Calculated properties

K3Rh2 (P-1)
functional: r2SCAN meta-GGA
atomic volume: 50 A^3/atom

NbMn2 (P6_3/mmc)
functional: DFT (PBEsol)
atomic volume: 13 A^3/atom

Ca2LuY2Co5C5 (P4_2/mmc)
functional: r2SCAN meta-GGA
atomic volume: 15 A^3/atom

Cu6InP3 (Imm2)
functional: r²SCAN+rVV10
atomic volume: 14 A^3/atom

Bi2Si2O5 (C2), ISPIN = 1
functional: r²SCAN+U+rVV10
atomic volume: 19 A^3/atom

In5As11O24 (C2)
functional: r²SCAN+rVV10
atomic volume: 14 A^3/atom

YCoTiI7 (P-1)
functional: r²SCAN+U+rVV10
atomic volume: 36 A^3/atom

Ti2VNi9 (P-6m2)
functional: r2SCAN meta-GGA
atomic volume: 11 A^3/atom

K4HfTi3Te8 (R-3m)
functional: r2SCAN meta-GGA
atomic volume: 31 A^3/atom

WMo2N3 (C2/m)
functional: r2SCAN meta-GGA
atomic volume: 11 A^3/atom

Sc6Zr2S9 (P-31m)
functional: r²SCAN+rVV10
atomic volume: 18 A^3/atom

(H3O)Fe2O(AsF5)(AsF6)3F2 (C2/m)
functional: HSE06+D3
atomic volume: 14 A^3/atom

Cr2CoGa (P-3m1)
functional: r2SCAN meta-GGA
atomic volume: 13 A^3/atom

YCu3GaTc3O12 (R-3)
functional: r²SCAN+U
atomic volume: 10 A^3/atom

Mg3Au2Al5 (C2/m)
functional: r2SCAN meta-GGA
atomic volume: 18 A^3/atom

rubidium ferrite (Pna2_1)
functional: r²SCAN+U
atomic volume: 17 A^3/atom
lab value: RbFeO2 (Pbca): volume = 16.86 Å³/atom (298 K, diffraction)

InTi4N3 (R-3m)
functional: r2SCAN meta-GGA
atomic volume: 12 A^3/atom

La3As4 (P2_1/m)
functional: r²SCAN+rVV10
atomic volume: 28 A^3/atom

SiCO4 (I-4)
functional: PBE0
atomic volume: 10 A^3/atom

SrIn2ZrN4 (R3m)
functional: r2SCAN meta-GGA
atomic volume: 15 A^3/atom

NbCoAs (Pnma)
functional: r2SCAN meta-GGA
atomic volume: 14 A^3/atom

LiLa2Rh4As3 (P-4m2)
functional: r2SCAN meta-GGA
atomic volume: 18 A^3/atom

AgGeSiTe4 (C2/c)
functional: r²SCAN+rVV10
atomic volume: 32 A^3/atom

ScIn3O6 (R3)
functional: r2SCAN meta-GGA
atomic volume: 12 A^3/atom

BaWC2 (Cmce)
functional: r²SCAN+rVV10
atomic volume: 20 A^3/atom

Cu2W4O13 (C2/m)
functional: HSE06 hybrid DFT
atomic volume: 14 A^3/atom

MoB2O6 (C2)
functional: r2SCAN meta-GGA
atomic volume: 12 A^3/atom

Mn3CoP3 (P2_1/m)
functional: r²SCAN+rVV10
atomic volume: 13 A^3/atom

TiV5ZnGa (Cmmm)
functional: r2SCAN meta-GGA
atomic volume: 14 A^3/atom

Mg2ScNbO6 (R3)
functional: r2SCAN meta-GGA
atomic volume: 11 A^3/atom

Sc2BeC2 (I4/mmm)
functional: r²SCAN+rVV10
atomic volume: 13 A^3/atom

HTB-FeF3 (Cmcm)
functional: r²SCAN+U
atomic volume: 15 A^3/atom
lab value: FeF3 (R-3c): volume = 12.98 Å³/atom (diffraction)